## YGa2BN4 (Pm)
r2SCAN0 results
computed direct band gap: 3.971 eV

## GaAlSb2 (Cm)
PBE0@PBE results
computed direct band gap: 1.537 eV

## MgZnI4 (P2/m)
rSCAN results
computed direct band gap: 2.784 eV

## K5CuSe3 (P-62m), biaxial ε_∥ = -1.5%, (0001) plane
PBEsol results
computed direct band gap: 0.675 eV

## BaSrHf2O6 (Imm2), +1.12% [100]/[010] shear strain
HSE06@PBE results
computed direct band gap: 5.656 eV

## InAlSb2 (P3m1)
r2SCAN results
computed direct band gap: 0.851 eV

## zinc-blende CuCl, biaxial ε_∥ = -0.75%, (110) plane
PBEsol results
computed direct band gap: 0.981 eV
experiment: unstrained CuCl (F-43m): band gap = 3.4 eV

## InBiS2 (P3m1)
rev-vdW-DF2 results
computed direct band gap: 1.668 eV